Calculated properties

1. Ge5C7 in P3m1: PW91 volume 12 Å³ per atom
2. tetragonal NaTaO$_{3}$: DFT-PBE volume 12 Å³ per atom; vs experimental value: NaTaO3 (Pnma): volume 11.74 Å³/atom (diffraction)
3. LaHfNO$_{2}$ in Pmma, P = 9 GPa: DFT-PBEsol volume 13 Å³ per atom
4. wurtzite CuCl in P6$_{3}$mc, -1% (0001) biaxial strain: PW91 volume 20 Å³ per atom; vs experimental value: unstrained CuCl (P63mc): volume 21.25 Å³/atom (diffraction)
5. Y2RhZn in P4/mmm, -3% biaxial strain in the (001) plane: DFT-PBE volume 21 Å³ per atom
6. YLuSc$_{2}$O$_{6}$ in I$\bar{4}$2m: MACE-MPA-0+D3(BJ) (machine-learned potential) volume 12 Å³ per atom
7. MoAg$_{6}$ in Fm$\bar{3}$m: EAM (force field) volume 19 Å³ per atom
8. tetragonal rutile SnO$_{2}$, +1.2% (001) biaxial strain: DFT-PBEsol volume 12 Å³ per atom; vs experimental value: unstrained SnO2 (P42/mnm): volume 11.97 Å³/atom (diffraction)
9. RbMgScN$_{2}$ in P$\bar{4}$m2: DFT (r2SCAN) volume 20 Å³ per atom
10. Mg$_{2}$SnGeO$_{6}$ in R3, P = 8 GPa: SevenNet-0 (machine-learned potential) volume 10 Å³ per atom
11. α-Ta: DFT-PBEsol volume 18 Å³ per atom; vs experimental value: volume 18.01 Å³/atom (diffraction)
12. 2H-GaP: GFN1-xTB (tight binding) volume 23 Å³ per atom; vs experimental value: GaP (F-43m): volume 20.24 Å³/atom (diffraction)